BaSrGa2As2 (space group Pm)
functional: MACE-MPA-0 (machine-learned potential)
atomic volume: 27.5 A^3/atom

Ga2TeSe (space group P3m1)
functional: PBE+D3(BJ)
atomic volume: 27.3 A^3/atom

IrPt (space group Pm-3m)
functional: PW91
atomic volume: 15.4 A^3/atom

CdAl2CSi (space group P3m1), at 3 gigapascals
functional: PET-MAD-S 1.6 (machine-learned potential)
atomic volume: 16.4 A^3/atom

SiO2 (space group C2)
functional: PBEsol
atomic volume: 17.2 A^3/atom
expt.: SiO2 (P3221): volume 12.54 Å³/atom (diffraction)

Pt3NiGe2Si2 (space group Pm)
functional: vdW-DF-cx
atomic volume: 15.2 A^3/atom

B20 CoSi (space group P213)
functional: PBE
atomic volume: 10.9 A^3/atom

InAlP2 (space group P3m1)
functional: LDA
atomic volume: 22.2 A^3/atom

Cs3CdCl5 (space group I4/mcm)
functional: SevenNet-l3i5+D3(BJ) (machine-learned potential)
atomic volume: 35.7 A^3/atom

AlBN2 (space group Cmm2)
functional: r2SCAN+rVV10
atomic volume: 11.6 A^3/atom

CuAu-I GaAlAs2
functional: CHGNet 0.3.0 (machine-learned potential)
atomic volume: 23.7 A^3/atom

Si3Ge5 (space group Pmm2)
functional: PBEsol
atomic volume: 21.8 A^3/atom

TiPt2NiSi4 (space group Pm), +1% (010) biaxial strain
functional: PBEsol
atomic volume: 14.4 A^3/atom

Ga (space group Cmce), -3% (001) biaxial strain
functional: PBEsol
atomic volume: 18.7 A^3/atom
expt.: unstrained Ga (Cmce): volume 19.59 Å³/atom (diffraction)

NbCrN2 (space group Pmm2), +2.4% uniaxial strain along [001]
functional: WC
atomic volume: 9.5 A^3/atom

Fe2PCl (space group P4mm), +1% [110] uniaxial strain
functional: rev-vdW-DF2
atomic volume: 16.8 A^3/atom

K4CuCrS4 (space group I222), -1% (001) biaxial strain
functional: LDA
atomic volume: 23.5 A^3/atom

Ca3Ga (space group Fm-3m)
functional: r²SCAN
atomic volume: 30.4 A^3/atom

hcp Cd
functional: PBEsol
atomic volume: 20.9 A^3/atom
expt.: volume 21.59 Å³/atom (diffraction)

willemite-II Si3N4
functional: MS2
atomic volume: 9.5 A^3/atom
expt.: Si3N4 (P63/m): volume 10.40 Å³/atom (295 K, diffraction)

Ca2NCl (space group P-3m1)
functional: PBE+D3
atomic volume: 19.2 A^3/atom

Ni3Sn2Bi2 (space group C2/m), -2% biaxial strain in the (010) plane
functional: PET-OMat-S (machine-learned potential)
atomic volume: 19.3 A^3/atom

InP (space group R-3m)
functional: GFN1-xTB (tight binding)
atomic volume: 27.6 A^3/atom
expt.: InP (F-43m): volume 25.41 Å³/atom (diffraction)

VPtTe4 (space group P2/m), +1.2% (001) biaxial strain
functional: MACE-MPA-0 (machine-learned potential)
atomic volume: 27.6 A^3/atom